LDA (VWN) predicts that cubic CaHfPb2O6 [F-43m] has a calculated lowest direct bandgap of 2.738 eV. HSE06 hybrid DFT gives tetragonal ordered In0.8Al0.2Sb0.8As0.2 [I-4m2] a calculated lowest direct bandgap of 0.514 eV. M06-2X predicts that Al2PSb [I-42d] (-2.4% uniaxial strain along [100], other dimensions held) has a calculated lowest direct bandgap of 3.746 eV. DD-PBE0 predicts that cubic Rb3TaTe4 [I-43m] (+3.6% biaxial strain in the (001) plane) has a calculated lowest direct bandgap of 2.617 eV. mBJ predicts that tetragonal BeHg4Te5 [I-4] (+2.4% biaxial strain in the (001) plane) has a calculated lowest direct bandgap of 0.483 eV. PBEsol0 predicts that monoclinic AgCdGaTe2Se [Cc] has a calculated lowest direct bandgap of 1.541 eV. HSE06 hybrid DFT predicts that tetragonal ordered Zr0.5Ti0.5FeIrIn [P-4m2] has a calculated lowest direct bandgap of 1.081 eV. HSE06 hybrid DFT gives orthorhombic BiNbO4 [Cmc2_1] (+2% uniaxial strain along [100], other dimensions held) a calculated lowest direct bandgap of 3.989 eV, a strain energy per atom of 5.388 meV atom⁻¹ and a stress along the uniaxial loading direction (positive for tension) of 6.536 GPa. In experiments on unstrained BiNbO4 (P-1), the band gap is 3.36 eV (powder, diffuse reflectance). HSE06 hybrid DFT predicts that tetragonal ordered Hf0.5Zr0.5SiO4 [P-42m] (on the lattice of HfZrTi2O8) has a calculated lowest direct bandgap of 2.625 eV and a median ħω of optical transitions of 10.64 eV. HSE06 hybrid DFT gives tetragonal Sr2ZrPtO6 [I4/m] a calculated lowest direct bandgap of 3.400 eV. HSE06 hybrid DFT gives cubic double perovskite Sr2AlNbO6 (+2.25% biaxial strain in the (111) plane, other dimensions held) a calculated lowest direct bandgap of 4.432 eV, a strain energy per atom of 16.03 meV atom⁻¹ and a mean in-plane stress σ∥ (positive = tensile) of 9.256 GPa. HSEsol gives trigonal PbHgSSe [P3m1] a calculated lowest direct bandgap of 1.271 eV. HSEsol predicts that tetragonal ZrOS [P4/nmm] (on the lattice of UOS) has a calculated lowest direct bandgap of 1.953 eV. WC gives monoclinic Ca4HfPtO8 [P2/m] a calculated lowest direct bandgap of 1.442 eV. DD-r2SCANH gives rhombohedral CsZnCdBO3Cl2 [R3] a calculated lowest direct bandgap of 7.617 eV. HSE06 hybrid DFT predicts that monoclinic In2SSe2 [Cc] has a calculated lowest direct bandgap of 1.908 eV and a harmonic average of the effective mass of holes over crystal directions of 0.515 m₀. HSE06 hybrid DFT predicts that monoclinic Pb2GeS4 [P2_1/m] has a calculated lowest direct bandgap of 2.393 eV. Experimentally, Pb2GeS4 (α, monoclinic, P21/c) has a band gap of 2.29 eV. Hartree-Fock predicts that cubic Y4P3Bi [Pm-3m] has a calculated lowest direct bandgap of 4.665 eV. rVV10 gives monoclinic InNF [C2/m] a calculated lowest direct bandgap of 2.434 eV. r2SCAN50 predicts that trigonal Ca2SnTe3 [P-3m1] has a calculated lowest direct bandgap of 3.562 eV. HSE06 hybrid DFT predicts that In5AlGa2PAs7 [Pm] has a calculated lowest direct bandgap of 0.823 eV. HSE06+D3(BJ) predicts that triclinic C5H5NSe3 [P-1] (on the lattice of C5H5NTe3) has a calculated lowest direct bandgap of 1.830 eV. HSE06 hybrid DFT predicts that Sn4Si3Ge [P3m1] has a calculated lowest direct bandgap of 0.772 eV. HSE06 hybrid DFT gives monoclinic Ga2AlB2As5 [Cm] a calculated lowest direct bandgap of 1.206 eV.